[r2SCAN meta-GGA] monoclinic Hg3HfSe2Br6 (space group P21/c): formation energy = -1.03 eV/atom
[r²SCAN+rVV10] hexagonal RuCo5 (space group P-62m) (remark: doubtful): volume = 11.2 Å³/atom
[r²SCAN+rVV10] cubic YNiZn4 (space group F-43m): formation energy = -0.20 eV/atom
[SevenNet-0 (machine-learned potential)] cubic FeCo2Zn (space group Fm-3m): bulk modulus = 162 GPa
[MN15-L] cubic Cs2AuIrCl6 (space group Fm-3m): calculated band gap = 0.80 eV
[DFT (PBEsol)] tetragonal TiTaNiCu2 (space group P4/nmm), (110) in-plane biaxial strain of -3.6%, no out-of-plane cell relaxation: density of states within about 0.2 eV of the Fermi level = 0.515 states/eV per atom, energy relative to the unstrained cell = 54.89 meV/atom, mean in-plane stress, positive in tension = -19.55 GPa
[vdW-DF] monoclinic V2Zr2Se7Te (space group Pm) (remark: doubtful: it includes the strain energy of another functional's geometry): formation energy = -0.98 eV/atom
[DFT-LDA] tetragonal Cs2InH5 (space group P4/mmm) (remark: without LO-TO splitting): highest zone-center phonon frequency = 1351 cm-1
[HSEsol] rhombohedral V4WC4O (space group R-3m): density of states within about 0.2 eV of the Fermi level = 0.432 states/eV per atom
[DFT (PBEsol)] AlB2-type MgB2 (space group P6/mmm): density of states within about 0.2 eV of the Fermi level = 0.232 states/eV per atom, mean Fermi velocity = 8.501 10⁵ m/s
[r2SCAN meta-GGA] rhombohedral NbPtNi2Al4 (space group R3m): volume = 13.8 Å³/atom
[HSE06 hybrid DFT] chalcopyrite AgAlSe2 (space group I-42d): volume = 24.7 Å³/atom; vs expt.: volume = 23.83 Å³/atom (diffraction)
[HSE06+D3] triclinic GeH3F2NOS (space group P-1), at a pressure of 0.5 GPa: volume = 13.3 Å³/atom
[HSE06 hybrid DFT] monoclinic Hg3SnTe3S (space group Cm): calculated band gap = 0.00 eV
[MACE-MPA-0 (machine-learned potential)] orthorhombic Cd3MgS2Se2 (space group Cmmm), under uniaxial strain of +1% in the [010] direction: energy relative to the unstrained cell = 0.550 meV/atom, uniaxial stress, positive in tension = 0.800 GPa
[r²SCAN+D3(BJ)] 3R-indium(II) selenide: volume = 29.6 Å³/atom
[DFT (PBEsol)] GeSiCSn (space group I212121), +1% uniaxial strain along [010] (remark: doubtful): hole mass (harmonic mean over directions) = 0.222 m_e
[DFT (PBEsol)] Ba2CoAl (space group R3m): elastic constant C13 = 5.70 GPa, elastic constant C33 = 21.08 GPa, elastic constant C44 = 2.68 GPa, Poisson's ratio (Hill average) = 0.404, longitudinal speed of sound in a polycrystal = 2.220 km/s
[r2SCAN meta-GGA] rutile magnesium difluoride (space group P42/mnm): lattice constant a = 4.622 Å, lattice constant c = 3.046 Å, density = 3.179 g/cm³, mean distance to the nearest neighbour = 1.980 Å, shortest distance from F to its first shell of neighbours = 1.980 Å, longest distance from F to its first shell of neighbours = 1.995 Å; vs expt.: a = 4.62 Å (tP6), density = 3.177 g/cm³ (tetragonal, single crystal, 298 K)
[HSE06 hybrid DFT] monoclinic Ta2Se3 (space group P21/m), ε_biax = +3% in the (001) plane: volume = 20.8 Å³/atom
[mBEEF] MnGa2Al6 (space group P-62m), +2% uniaxial strain along [0001] (remark: doubtful): density of states within about 0.2 eV of the Fermi level = 0.332 states/eV per atom
[HLE17] orthorhombic C2H6Cl5TaTe (space group Cmc21): calculated smallest direct gap = 1.740 eV
[rev-vdW-DF2] monoclinic SrBi2O4 (space group C2/m), ε_biax = -1% in the (100) plane: volume = 18.0 Å³/atom
[SevenNet-0 (machine-learned potential)] LiTaSe2 (space group P63/mmc), on the lattice of LiTaS2 (remark: without LO-TO splitting): highest zone-center phonon frequency = 439 cm-1